DFT results

formula	space group	system	method	result	experiment
Sc3CrO6	R-3	-	MS2	magnetic moment 0.30 Bohr magnetons per atom	-
kagome Fe3Sn2	R-3m	-	PBE0	a 5.388 Å; unit-cell edge length c 20.608 Å	a = 5.344, c = 19.845 Å (rhombohedral)
1T-TiS2	P-3m1	-	DFT (r2SCAN)	a 3.431 Å; unit-cell edge length c 5.963 Å	a = 3.408, c = 5.699 Å (hexagonal layered, powder)
SrFe2As2	I4/mmm	-	RPBE	theoretical band-gap energy 0.00 eV	-
perovskite RbCoF3	-	-	BLYP	spin moment at the Co site 2.52 Bohr magnetons	RbCoF3 (phase not stated): ordered moment = 3 μB (for Co, 4.2 K)
Na1 Sb1	P21/c, monoclinic	-	DFT-LDA	theoretical E_g^dir 0.57 eV	band gap = 0.82 eV
rock-salt SrO	Fm-3m, cubic	-	PBE0	theoretical E_g^dir 5.63 eV	smallest direct gap = 5.79 eV (NaCl structure, 2 K, at X)
Cl1 Mo1 Na3 O4	P4/nmm, tetragonal	r²SCAN-relaxed geometry	an optimally tuned hybrid with spin-orbit coupling	theoretical E_g^dir 7.40 eV	-